Calculated properties

Calculations on Mg₂CoAl₃ (No. 194) with LDA yield a DOS within ~0.4 eV of E_F of 0.500 states/eV per atom.
Calculations on Au₃LiZn₂ (No. 123) with AM05 yield an average volume per atom of 15.0 A^3/atom.
Calculations on Al₂Se₅ (No. 87) (uniaxial [100] strain of -2%) with GGA-PBEsol yield an ε(0) of 20.0.
Calculations on 1T-HfS₂ (No. 164) with B3PW91 yield a theoretical electronic band gap of 2.36 eV. In the lab, it shows a band gap of 1.96 eV.
With HSE, we obtain for GaAl₂As₃ (No. 119) a theoretical electronic band gap of 2.08 eV.
With HSE, we obtain for Zr₄InC₂S (No. 187) a DOS within ~0.2 eV of E_F of 0.174 states/eV per atom.
Calculations on Na₂TaBiO₆ (No. 146) with PET-MAD-S 1.6 (machine-learned potential) yield an average volume per atom of 12.4 A^3/atom.
Calculations on YNi₄Cu (No. 216) with SevenNet-0 (machine-learned potential) yield a shear modulus (VRH average) of 39.60 GPa, a Hill Young's modulus E_H of 109.3 GPa, an elastic stiffness c11 of 196.0 GPa, an elastic stiffness c12 of 130.9 GPa, an elastic stiffness c44 of 45.16 GPa and a Poisson's ratio (Voigt–Reuss–Hill average) of 0.381.
Calculations on WMn2Pt (P4/mmm) with HSE yield a DOS within ~0.2 eV of E_F of 0.382 states/eV per atom, an electron spin polarization in an energy window around E_F of 6.35 % and a max. atomic spin moment m_s of 3.359 Bohr magnetons.
With r²SCAN, we obtain for SrCu2O3 (Cmmm) an average volume per atom of 13.2 A^3/atom.
With r²SCAN, we obtain for ordered Sr₀.₈Ba₀.₂Te (No. 139) a lowest Γ-point phonon frequency excluding acoustic modes (imaginary reported as negative) of 29.93 1/cm, a directionally averaged lattice thermal conductivity κ_L at 300 K of 6.195 W/m-K, a lattice contribution to the thermal conductivity normal to the c axis at 300 K of 7.184 W/m-K and an isotropic average of the lattice thermal conductivity tensor at 300 K in the absence of isotopic disorder of 6.355 W/m-K.
With PET-OMAD-S (machine-learned potential), we obtain for Ga₂AlSbTe₃ (No. 8) a formation energy per atom of -0.24 eV atom⁻¹.
With HSE, we obtain for InBi3Ta4O16 (P1) a formation energy per atom of -2.28 eV atom⁻¹.
Calculations on AlGaPBi (No. 9) with HSE yield a theoretical electronic band gap of 1.15 eV.
With SG4, we obtain for Sn₆STe₅ (No. 164) (pressurized to 1 GPa) a lowest Γ-point phonon frequency excluding acoustic modes (imaginary reported as negative) of 35.03 1/cm.
With RPA@r2SCAN, we obtain for HfZn₂ (No. 191) a formation energy per atom of -0.19 eV atom⁻¹.
With r²SCAN, we obtain for HfTi₂Mo (No. 71) an average volume per atom of 17.9 A^3/atom.
With r²SCAN, we obtain for AlPO4 (I-4) an average volume per atom of 15.4 A^3/atom. As measured, it has a volume of 12.94 Å³/atom (diffraction).
With LDA, we obtain for Au2HgSnSSe3 (Cm) a theoretical electronic band gap of 0.00 eV.
With GGA-PBEsol, we obtain for Ga2Al2In3P7 (Imm2) an average volume per atom of 22.3 A^3/atom.
Calculations on Cs₂RbNbSe₃Te (No. 8) with HSE yield an electron effective mass of 1.13 m_0.
With HSE, we obtain for L12 ZnPt₃ a theoretical electronic band gap of 0.00 eV.
With HSE, we obtain for TiCuAl3 (P3m1) a DOS within ~0.2 eV of E_F of 0.462 states/eV per atom, a shear modulus (VRH average) of 48.07 GPa, a Hill Young's modulus E_H of 123.9 GPa, an elastic stiffness c11 of 157.0 GPa, an elastic stiffness c12 of 71.47 GPa and an elastic stiffness c13 of 57.20 GPa.
With WC, we obtain for LiTl2AlF6 (Fm-3m) an average volume per atom of 13.4 A^3/atom.
With optB88-vdW, we obtain for ScZr₂Ge₆ (No. 191) a theoretical electronic band gap of 0.00 eV.
With MACE-MPA-0 (machine-learned potential), we obtain for Ba₅In (No. 123) (under biaxial strain of -1.2% in the (100) plane) a lowest Γ-point phonon frequency excluding acoustic modes (imaginary reported as negative) of 26.10 1/cm.
With r²SCAN, we obtain for La₆InAgZn₄ (No. 139) an average volume per atom of 27.5 A^3/atom.
Calculations on Ca₂AuZn₃ (No. 8) with r2SCAN+SOC yield an average volume per atom of 20.8 A^3/atom.
Calculations on VRuCoSi3 (R3m) (+2% biaxial strain in the (0001) plane, other dimensions held) with r2SCAN+rVV10 yield a DOS within ~0.2 eV of E_F of 0.690 states/eV per atom, a strain energy E_s of 14.80 meV/atom and a mean in-plane normal stress in the tension-positive convention of 7.909 GPa.
Calculations on Zn₅S₃TeSe (No. 1) with SOGGA11 yield an average volume per atom of 22.5 A^3/atom.
With HSE, we obtain for Rb₂TaSI₅ (No. 107) (lattice parameters set to Rb₂TaSBr₅ values) (remark: without LO-TO splitting) a highest phonon wavenumber at q = 0 (without LO–TO splitting) of 493 1/cm.
With evGW@r2SCAN, we obtain for VInF3 (Pm-3m) (-1% biaxial strain in the (111) plane) a theoretical electronic band gap of 3.35 eV.